First-principles data

WC gives Au2RbPS4 (I222) an average volume per atom of 25.1 Å³ per atom.
DFT (PBEsol) predicts that Tl2HgTe2 (P21/m) has a mean density of states in a window of roughly ±0.2 eV centred on EF of 0.441 states/eV per atom.
r²SCAN+D4 gives Ga2SeS (P3m1) (+1.5% uniaxial strain along [1-100]) an average volume per atom of 23.3 Å³ per atom.
PBEsol+SOC gives GaFe3 (Immm) (uniaxially strained by +2% along [010], zero transverse strain) a mean density of states in a window of roughly ±0.2 eV centred on EF of 0.660 states/eV per atom, a largest local spin magnetic moment μ_spin of 2.374 μB and a maximum magnitude of the site-projected orbital moment of 0.075 μB. As measured, unstrained GaFe3 (Fm-3m) has an ordered moment of 1.7 μB (for Fe).
GW (G0W0 from r²SCAN) predicts that YInSc2N4 (R3m) has a calculated smallest direct gap of 2.493 eV.
DFT-LDA predicts that PdTa (P4/nmm) has a mean density of states in a window of roughly ±0.2 eV centred on EF of 0.573 states/eV per atom and a ⟨vF⟩ of 4.413 10⁵ m/s.
AM05 gives Ag2AuNi5 (Fmm2) (remark: doubtful: it includes the strain energy of another functional's geometry) a mixing energy relative to Au3Ag and Ni3Ag in the Pmm2 structure of 8.663 meV per atom.
MACE-MPA-0 (machine-learned potential) gives TiAl3-type Pt3Ta an average volume per atom of 15.9 Å³ per atom. In experiments on Pt3Ta (Pmmn), the volume is 15.39 Å³/atom (diffraction).